At the vdW-DF3-opt2 level, B19 TiPt (space group Pmma) shows a Ti spin moment of 0.00 Bohr magnetons.

In the lab, NaClO3 (P213) shows a volume of 14.12 Å³/atom (diffraction). At the DFT (PBEsol) level, cubic sodium chlorate shows an average volume per atom of 14 Å3/atom.

As measured, KOH (monoclinic, P21/m) has a formation enthalpy of -424.7 kJ/mol, or -1.467 eV/atom (298.15 K). At the revTPSS level, KOH (space group P21/c) shows a formation energy per atom of -1.2 eV atom⁻¹.

At the hybrid DFT (HSE06) level, AgVO2(IO3)2 (space group Pccn) (using the r²SCAN-relaxed structure) shows a calculated VBM–CBM gap of 2.7 eV.

At the MS2 level, rhombohedral CsGeCl3 (space group R3m) shows an average volume per atom of 32 Å3/atom.

At the AM05 level, erbium disilicide (space group P6/mmm) shows a formation energy per atom of -0.6 eV atom⁻¹.

As measured, CsGeB3O7 (Pna21) has a = 9.542, b = 9.823, c = 7.009 Å (293 K, diffraction, on the paper's own axes). At the r²SCAN+D4 level, CsGeB3O7 (space group Pna21) shows an a-axis length of 9.546 Å, a lattice parameter b of 9.747 Å and a cell length c of 7.001 Å.

According to DFT (PBE), Li3NiCoMnO6 (space group C2) (remark: in its own antiferromagnetic order) has a magnetization M of 0.0 μB/atom.

Experimentally, TiN (Fm-3m) has a formation enthalpy of -334 kJ/mol, or -1.73 eV/atom. According to PET-OMat (a learned potential that was trained on PBE), at its own relaxed structure and not DFT's, titanium nitride has a formation energy per atom of -1.7 eV atom⁻¹.

In the lab, Ga2O3 (C2/m) shows a static permittivity of 10 (approximate). At the revPBE+D3 level, beta-gallium oxide (space group C2/m) shows a static dielectric constant of 12.

At the revPBE+D3 level, Cs2AgF4 (space group Cmce) shows a formation energy per atom of -2.1 eV atom⁻¹.

According to BLYP, Sr2CuO2Br2 (space group I4/mmm) (remark: it relaxed far from the starting structure) has a formation energy per atom of -2.0 eV atom⁻¹.

In the lab, YAlO3 (P63/mmc) shows a volume of 12.34 Å³/atom (diffraction). According to DFT (r2SCAN), YAlO3 (space group Pnma) has an average volume per atom of 10 Å3/atom.

When Tl2TeBr6 (P4/mnc) is measured, the optical gap is 2.06 eV (optical). According to LC-ωPBE, Tl2TeBr6 (space group P4/mnc) (geometry from r2SCAN plus rVV10 nonlocal correlation) has a calculated direct band gap of 6.99 eV.

At the optB86b-vdW level, Rh2TiSn (space group I4/mmm) shows an a-axis length of 4.114 Å and a cell length c of 7.338 Å.

According to r²SCAN+U with independent particles and HSE06's gap, at long wavelengths, trirutile-type nickel tantalate (geometry: r2SCAN+U) has a refractive index n of 2.19 and a birefringence of 0.0856.

Experiment gives CuI (F-43m) a = 6.058 Å (γ, zinc blende, 298 K). According to revPBE+D3, marshite (copper(I) iodide) has an a-axis length of 5.937 Å.

Experimentally, Ba3P3O10Cl (Pca21) has a volume of 16.64 Å³/atom (293 K, diffraction). At the hybrid DFT (HSE06) level, Ba3P3O10Cl (space group Pca21) shows an average volume per atom of 17 Å3/atom.

Experimentally, Al2O3 (R-3c) has a formation enthalpy of -399 kcal/mol (α, 298 K). At the DFT (PBE) level, α-alumina shows a formation energy per atom of -3.0 eV atom⁻¹.

When CuNb3O8 (P21/c) is measured, the band gap is 1.3 eV (300 K). According to PBEsol-1/2, CuNb3O8 (space group P21/c) (using the r²SCAN-relaxed structure) has a calculated VBM–CBM gap of 1.8 eV.

According to vdW-DF2, Tl3CuNb2Se12 (space group P21/c) has a formation energy per atom of -0.5 eV atom⁻¹.

At the AM05 level, manganese bismuth telluride (space group R-3m) shows a G_iso of 14.2 GPa, a Young's modulus (isotropic average) of 34.3 GPa, a polycrystalline Poisson's ratio ν of 0.210, a C11 of 58.8 GPa, a C12 of 16.8 GPa and a C13 of 10.6 GPa.

Experiment gives HfMo2 (Fd-3m) a = 7.555 Å (η, MgCu2 type). According to vdW-DF2, HfMo2 (space group Fd-3m) has an a-axis length of 7.710 Å.

Experiment gives ThRh3 (Pm-3m) a formation enthalpy of -321.7 kJ/mol (cubic, 298 K). At the r²SCANh level, L12 ThRh3 shows a formation energy per atom of -0.8 eV atom⁻¹.

According to revPBE+D3, orthorhombic lithium copper vanadate (remark: of the electrons alone, at long wavelengths) has a refractive index n of 2.63 and a birefringence of 0.601.

At the optB88-vdW level, HfAu (space group P4/nmm) shows a formation energy per atom of -0.6 eV atom⁻¹.

Experimentally, Fe2GeO4 (Fd-3m) has a volume of 10.63 Å³/atom (diffraction). At the PBE+U level, spinel iron orthogermanate shows an average volume per atom of 11 Å3/atom.

In the lab, AsI3 (R-3) shows a cohesive energy of 1.76 eV per atom (heats of formation). According to diffusion Monte Carlo, arsenic triiodide (space group R-3) (geometry from r2SCAN plus rVV10 nonlocal correlation) has a cohesive energy of 1.84 eV atom⁻¹.

According to HSE06+D3, CuB2O4 (space group I-42d) has an electronic contribution to the dielectric constant of 3.14.

As measured, CuO (C2/c) has a formation enthalpy of -155.2 kJ/mol (monoclinic, 298 K). According to RPBE, monoclinic CuO (space group C2/c) has a formation energy per atom of -0.5 eV atom⁻¹.

At the hybrid DFT (HSE06) level, Na2Ti2Sb2O (space group I4/mmm) shows a magnetization M of 0.3 μB/atom.

According to rVV10, Na2Mg(CO3)2 (space group R-3) has a calculated direct band gap of 4.59 eV.